DFT results

According to DFT-LDA, Ga₆AsP₃N₂ in P1, triclinic has a ΔEf of -0.5 eV/atom.

According to MACE-MPA-0 (machine-learned potential), LaB2O4Cl in P-1 has a ΔEf of -2.9 eV/atom.

According to r²SCAN, Ti₂Ag in I4/mmm, tetragonal has a ΔEf of -0.1 eV/atom. In experiments on Ti2Ag (I4/mmm), the formation enthalpy is -6.901 kJ/mol (powder, direct synthesis calorimetry).

At the GGA-PBEsol level, In₆SbAs₅ in P31m, trigonal shows a ΔEf of -0.2 eV/atom.

According to rev-vdW-DF2, TaNb₂C₃ in Immm, orthorhombic (remark: doubtful: it includes the strain energy of another functional's geometry) has a ΔEf of -0.7 eV/atom.

According to DFT-LDA, HfZrN₂ in P4/mmm, tetragonal (remark: doubtful: it includes the strain energy of another functional's geometry) has a ΔEf of -2.1 eV/atom.

At the AM05 level, α-MoSi₂ in I4/mmm, tetragonal (remark: doubtful: it includes the strain energy of another functional's geometry) shows a ΔEf of -0.7 eV/atom. In experiments on MoSi2 (I4/mmm), the formation enthalpy is -132 kJ/mol (298 K, Knudsen effusion).

According to SevenNet-0 (machine-learned potential), Ag₂In₂SeS₃ in C2, monoclinic has a ΔEf of -0.4 eV/atom.

According to DFT-LDA, ZrCl₄ in P2/c, monoclinic (remark: doubtful: it includes the strain energy of another functional's geometry) has a ΔEf of -2.0 eV/atom. When it is measured, the formation enthalpy is -980.52 kJ/mol (polycrystal, 298.15 K, chlorination calorimetry).

According to r²SCAN, HfTiSi₂ in Pmn2₁, orthorhombic (remark: doubtful: it includes the strain energy of another functional's geometry) has a ΔEf of -0.8 eV/atom.

At the DFT-LDA level, Ta₂NbGe₆ in C222, orthorhombic (remark: doubtful: it includes the strain energy of another functional's geometry) shows a ΔEf of -0.4 eV/atom.

According to GGA-PBEsol, Pb₆Sn₂Se₃Te₅ in Amm2, orthorhombic has a ΔEf of -0.4 eV/atom.

At the GGA-PBE level, ZnAl in R3̄m, rhombohedral shows a ΔEf of 0.0 eV/atom.

At the GGA-PBE level, GaSc₂AlB₂N₆ in Cm, monoclinic shows a ΔEf of -0.9 eV/atom.

According to GGA-PBEsol, LuYNi₂In in Amm2, orthorhombic has a ΔEf of -0.6 eV/atom.

At the r²SCAN level, an isolated sheet of ZrTaSnS₆ (remark: doubtful: it includes the strain energy of another functional's geometry) shows a ΔEf of -1.1 eV/atom.